Computed values

Task: estimate the GGA-PBEsol result for B5P3As2 (R3m) (+2% equibiaxial strain in (0001)).
Answer: computed band gap E_g 1.0 eV

Measurements on BeO (wurtzite, P63mc) find a band gap of 10.6 eV.
Q: What does r²SCAN give for BeO (F-43m)?
A: The computed band gap E_g is 7.7 eV.

Q: What does r²SCAN give for AlInGaN3 (P3m1)?
A: The computed band gap E_g is 2.0 eV.

Q: What does GGA-PBEsol give for NbAgLi2O4 (P-6m2) (P = 12 GPa)?
A: The computed band gap E_g is 0.0 eV.